Computed values

compound & space group & functional & volume [Å³ per atom] & observed \\
\hline
Cd4Zn2Se5Te & #8 & DFT (PBEsol) & 27 & - \\
CSn3 & Pmmn & DFT (r2SCAN) & 25 & - \\
Hf10Zn4AlGa & #65 & hybrid DFT (HSE06) & 19 & - \\
Sr2Ag & #12 & DFT (PBEsol) & 38 & - \\
CsLiCu2Br4 & #23 & MACE-MPA-0+D3(BJ) (machine-learned potential) & 31 & - \\
CoNiCu3 & #160 & EAM (force field) & 11 & - \\
CsKAu2 & #123 & PET-OMAD-S+D3(BJ) (machine-learned potential) & 30 & - \\
RbGaH & #12 & DFT (r2SCAN) & 24 & - \\
La2Pt3HgSn4 & #115 & optPBE-vdW & 24 & - \\
LaZn4 & #63 & DFT (r2SCAN) & 19 & volume 20.01 Å³/atom (296 K, diffraction) \\
Au2Ag7 & P-62m & DFT (r2SCAN) & 18 & - \\
CoAlGe & P4/nmm & PET-OMat-S (machine-learned potential) & 15 & - \\
Ga2NP & Cm & DFT (PBEsol) & 15 & - \\
Zr3Rh2PdAlIn2 & Amm2 & DFT (PBEsol) & 18 & - \\
BaAgAl2 & #12 & PET-OMAD-S (machine-learned potential) & 26 & - \\
Fe5Al3 & Cmmm & EAM (force field) & 13 & - \\